{"compound": "willemite-II N4Si3", "space_group": "I-43d, no. 220", "system": "neutral H in an interstitial position (H(i)), simulation box of 28 atoms", "method": "r2SCAN", "maximum displacement of a host atom from its unrelaxed position [angstrom]": 0.088}
{"compound": "B27 SiTi", "system": "(001) surface plane, 4.9-Å-thick slab", "method": "PBEsol", "vacuum work function [eV]": 4.53}
{"compound": "CN2Nb3", "space_group": "C2/m, no. 12", "system": "(100) surface plane, 4.7-Å-thick slab", "method": "PBEsol", "vacuum work function [eV]": 4.06}
{"compound": "CdGeI4", "space_group": "Pm, no. 6", "method": "PBE+D3", "electron effective mass m* [m_0]": 0.63}
{"compound": "Co2LaScTe2", "space_group": "P-4m2, no. 115", "method": "PBE", "alloy formation enthalpy from the F-43m parent compounds ScCoTe and LaCoTe [meV per atom]": 63.48}
{"compound": "ordered Hf0.5Ti0.5Se2", "space_group": "C2/m, no. 12", "system": "two-dimensional (2D) nanosheet, 2 ML", "method": "PBE", "vacuum work function [eV]": 5.32}
{"compound": "ordered Ni2Ge0.25Si0.75", "space_group": "Pm, no. 6", "system": "substitutional Co on the Ni site (Co(Ni)) (site 5 of 8), 1 out of 16", "method": "SevenNet-0 (machine-learned potential)", "substitution energy E_sub [eV]": 0.07}
{"compound": "rutile O2V", "system": "(001) surface plane, 8.2-Å-thick slab", "method": "PW91", "vacuum work function [eV]": 4.66, "experiment": "O2V (P21/c): work function = 4.81 eV"}
{"compound": "Li2Sn5", "space_group": "P4/mbm, no. 127", "system": "(100) surface plane, 15.2-Å-thick slab", "method": "WC", "theoretical E_gap [eV]": 0.00}
{"compound": "AlCu", "space_group": "R-3m", "system": "(10-10) surface, 4.8 Å film", "method": "PBE", "remark": "doubtful: it includes the strain energy of another functional's geometry", "surface energy σ [J/m²]": 1.02}
{"compound": "WPBr", "space_group": "R3m", "system": "sheet, 5 layers", "method": "PET-OMAD-S+D3(BJ) (machine-learned potential)", "energy of cleavage [J/m²]": 1.06}
{"compound": "ordered WSi1.5Ge0.5", "space_group": "Amm2, no. 38", "system": "(010) surface plane, 9.1-Å-thick slab", "method": "r2SCAN", "mean NN distance [angstrom]": 2.521, "extent of the slab's atomic coordinates along the surface normal [angstrom]": 7.405, "shortest interatomic distance d_min [angstrom]": 2.466}
{"compound": "Heusler MnNi2Sn", "space_group": "Fm-3m, no. 225", "system": "(110) surface plane, 8.6-Å-thick slab", "method": "PBE", "vacuum work function [eV]": 4.39}
{"compound": "Li2MoO4V", "space_group": "C2/m, no. 12", "method": "PBEsol", "electronic density of states near the Fermi level (within about 0.2 eV) [states/eV per atom]": 0.382}
{"compound": "AuO2", "space_group": "I4_1/amd, no. 141", "method": "SevenNet-l3i5 (machine-learned potential)", "volume [Å3/atom]": 14.7}
{"compound": "In5Mg", "space_group": "P-62m, no. 189", "system": "(10-10) surface plane, 15.1-Å-thick slab", "method": "r2SCAN", "remark": "doubtful: the k-mesh, or the interpolation on it, may be too coarse", "electronic density of states near the Fermi level (within about 0.2 eV) [states/eV per atom]": 0.413}
{"compound": "Co", "space_group": "Fm-3m, no. 225", "system": "neutral H in an interstitial position (H(i)), 27-atom simulation cell, with respect to the elemental phases", "method": "r2SCAN", "formation enthalpy [eV]": 0.40}
{"compound": "O4TiV", "space_group": "Cm, no. 8", "method": "r2SCAN", "remark": "doubtful: it includes the strain energy of another functional's geometry", "E_f [eV/atom]": -2.97}
{"compound": "MnO4V", "space_group": "Cmmm, no. 65", "system": "(100) surface plane, 12.7-Å-thick slab", "method": "PBE", "electronic density of states near the Fermi level (within about 0.2 eV) [states/eV per atom]": 0.327, "spin polarisation near the Fermi level [%]": 77.04, "largest on-site spin moment [μB]": 2.691}
{"compound": "ordered Mg0.25Zn0.75O", "space_group": "Amm2, no. 38", "method": "rigid-ion Morse (force field)", "volume [Å3/atom]": 12.3}
{"compound": "RhCo", "system": "(001) film, about 8 Å thick ({10-11} on the underlying hexagonal axes), with Ru for the outermost Co", "method": "PBE", "net spin moment [Bohr magnetons per atom]": 0.42}
{"compound": "D022 Al3V", "system": "(100) surface plane, 7.5-Å-thick slab", "method": "MACE-MPA-0 (machine-learned potential)", "surface energy σ [J/m²]": 1.70}
{"compound": "MgB2TiO6", "space_group": "R-3", "system": "Ag substituting for Mg, 1 in 4", "method": "PBE", "substitution energy E_sub [eV]": 6.42}
{"compound": "Na6OS5", "space_group": "P31m, no. 157", "system": "neutral Na monovacancy (V(Na)) (11-fold site), 36-atom simulation cell, with respect to the elemental phases", "method": "r2SCAN", "formation enthalpy [eV]": 2.43}
{"compound": "Al8Co3Cu3NiPt", "space_group": "Pmm2, no. 25", "method": "PBEsol", "electronic density of states near the Fermi level (within about 0.4 eV) [states/eV per atom]": 0.382, "spin polarisation near the Fermi level [%]": 1.94, "largest on-site spin moment [μB]": 0.481, "alloy formation enthalpy from the Pmm2 parent compounds Co3Pt2Cu3Al8 and Co3Ni2Cu3Al8 [meV per atom]": -1.042}
{"compound": "IrO8Rh3", "space_group": "C2/m, no. 12", "system": "neutral Rh monovacancy (V(Rh)) (site 2 of 2), 24-atom simulation cell, with respect to the elemental phases", "method": "optB88-vdW", "remark": "doubtful: it includes the strain energy of another functional's geometry", "formation enthalpy [eV]": 5.03}
{"compound": "ordered Ga0.5Al0.5As", "space_group": "Cm, no. 8", "system": "(010) surface plane, 10.0-Å-thick slab", "method": "PBEsol", "E_vac − E_VBM [eV]": 5.31}
{"compound": "beta-Ge3N4", "space_group": "P6_3/m, no. 176", "system": "substitutional B on the Ge site (B(Ge)), 1 out of 12", "method": "PBE", "substitution energy E_sub [eV]": 0.52}
{"compound": "TaW", "space_group": "P2/m, no. 10", "method": "PBE", "E_f [eV/atom]": -0.05}
{"compound": "ThRh2Si2", "space_group": "I4/mmm", "system": "(100) surface, 8.1 Å film", "method": "PBEsol", "surface energy σ [J/m²]": 2.02}
{"compound": "CGe2Si3", "space_group": "I-4m2, no. 119", "system": "(100) surface plane, 3.6-Å-thick slab", "method": "PBEsol", "mean NN distance [angstrom]": 2.087, "extent of the slab's atomic coordinates along the surface normal [angstrom]": 5.747, "shortest interatomic distance d_min [angstrom]": 1.806}
{"compound": "Au", "method": "PET-MAD-S 1.6 (machine-learned potential)", "aggregate compressional wave velocity VP [km/s]": 2.833, "shear sound speed (polycrystalline) [km/s]": 1.097, "Debye characteristic temperature from elastic data [K]": 141.7, "experiment": "longitudinal speed of sound = 3240 m/s, or 3.24 km/s (293 K, hard-drawn), transverse speed of sound = 1.2 km/s (polycrystal, 295 K), Debye temperature = 178 K (fcc, 298 K, calorimetric)"}